Sc3GaAlN5 in R3m
functional: r2SCAN meta-GGA
lattice parameter a: 3.311 angstrom
c-axis lattice parameter: 41.10 angstrom
density: 3.851 g/cm3
average distance from each atom to its closest neighbor: 2.001 angstrom
shortest N–neighbor distance in the first coordination shell: 1.885 angstrom
longest N bond length in the first coordination shell: 2.119 angstrom

Cu5Co in P4/mmm, [001] axis strained uniaxially by +2.25%
functional: optB88-vdW
density of states N(E) averaged over approximately E_F ± 0.2 eV: 0.569 states/eV per atom
spin polarisation of the electronic states near the Fermi level: -47.07 %
largest local spin magnetic moment μ_spin: 1.596 μ_B

Heusler GaRu2Ti
functional: HSE06 hybrid DFT
theoretical energy band gap: 0.00 eV

Sc3CuN2S2 in P-4m2, lattice parameters set to CuIn3N2S2 values
functional: DFT (PBEsol)
theoretical E_g (direct): 0.772 eV

TiPdNiAl in F-43m
functional: DFT (PBEsol)
minimum optical phonon frequency ω_min at the Γ point (imaginary modes negative): 85.72 cm-1

V4SiGe3 in R3
functional: LAK
remark: doubtful: it includes the strain energy of another functional's geometry
formation energy: -0.25 eV atom⁻¹

GeH3Cl (monochlorogermane) in Cmc2_1, under 6 GPa pressure
functional: DFT-LDA
minimum optical phonon frequency ω_min at the Γ point (imaginary modes negative): 61.01 cm-1

Ni2PtRu3 in P3m1
functional: r2SCAN meta-GGA
volume per atom: 13.1 Å³/atom

Mg2V2O7 (magnesium pyrovanadate) in C2/m
functional: TASK
theoretical energy band gap: 3.11 eV

wurtzite aluminum monophosphide, under 1 GPa pressure
functional: HSE06 hybrid DFT
theoretical E_g (direct): 3.345 eV
observed: AlP (F-43m) at ambient pressure: smallest direct gap = 3.62 eV

Sc2NS in R3m
functional: DFT (PBEsol)
minimum optical phonon frequency ω_min at the Γ point (imaginary modes negative): 226.7 cm-1
ab-plane electron-phonon resistivity at 300 K: 20.09 μΩ cm
ρ_c (phonon-limited, 300 K): 99.98 μΩ cm
dimensionless electron–phonon coupling λ_el-ph: 0.305
electronic mean free path at T = 300 K: 5.971 nm

Bi2OS2 in P4/nmm, under biaxial strain of +3% in the (110) plane, other dimensions fixed
functional: HSE06+D3
average distance from each atom to its closest neighbor: 2.500 angstrom
shortest S–neighbor distance in the first coordination shell: 2.502 angstrom
longest S bond length in the first coordination shell: 2.888 angstrom

Al2CuPt3 in P3m1, lattice parameters set to Ag3CuAl2 values
functional: EAM (force field)
minimum optical phonon frequency ω_min at the Γ point (imaginary modes negative): -53.90 cm-1

CdMg2 in C2/c, lattice parameters set to Mg2Rh values
functional: r2SCAN meta-GGA
average distance from each atom to its closest neighbor: 2.759 angstrom
average nearest-neighbor distance at the 10-coordinate Cd site: 2.800 angstrom

In2Mg6Eu in P4/mmm
functional: PBEsol+SOC
net magnetization: 0.76 Bohr magnetons per atom

AlB2PAs2 in Imm2, [010] axis strained uniaxially by +2.4%
functional: mBJ
theoretical energy band gap: 1.43 eV

Hf2PbSrO6 in Imm2, [001] axis strained uniaxially by +1%
functional: r²SCANh
theoretical E_g (direct): 4.846 eV

MoCoF6 in R-3
functional: HSE06 hybrid DFT
remark: not the ground state
net magnetization: 0.62 Bohr magnetons per atom

Rh2Ta in Cmcm, under biaxial strain of -3.6% in the (010) plane, other dimensions fixed
functional: r2SCAN meta-GGA
minimum optical phonon frequency ω_min at the Γ point (imaginary modes negative): 107.5 cm-1

In2Cu in P4/nmm
functional: DFT (PBEsol)
formation energy: 0.05 eV atom⁻¹

MgYNO in Pmc21
functional: DFT (PBEsol)
Debye temperature (elastic): 438.5 K

PbTe (lead monotelluride) in P6_3/mmc
functional: vdW-DF3-opt2
volume per atom: 34.7 Å³/atom
observed: PbTe (Fm-3m): volume = 33.36 Å³/atom (120 K, diffraction)

CaRhGa3 in I4mm
functional: DFT (PBEsol)
K_0: 78 GPa

GaCuSrN in P4/nmm
functional: DFT (PBEsol)
volume per atom: 16.7 Å³/atom

TiBaP2O8 in P-3m1
functional: DFT-LDA
volume per atom: 13.6 Å³/atom

GaInV10 in C2/m, under biaxial strain of +2% in the (100) plane, other dimensions fixed
functional: DFT (PBEsol)
theoretical energy band gap: 0.00 eV

CsNaZnS2 in I-4m2
functional: DFT (PBEsol)
K_0: 28 GPa

SrBO3 in P1
functional: MACE-MPA-0 (machine-learned potential)
remark: without LO-TO splitting
ω_max(Γ): 1384 cm-1

Pt3NiRu4P4 in P-43m
functional: HSE06 hybrid DFT
volume per atom: 13.8 Å³/atom

MgNb2Ir3 in P4/mmm
functional: DFT-LDA
remark: doubtful: it includes the strain energy of another functional's geometry
formation energy: -0.46 eV atom⁻¹

BaLiCu2 in R3m
functional: HSE06 hybrid DFT
volume per atom: 24.2 Å³/atom

α-iron disilicide, under biaxial strain of -2.4% in the (001) plane, other dimensions fixed
functional: HISS
minimum optical phonon frequency ω_min at the Γ point (imaginary modes negative): 256.2 cm-1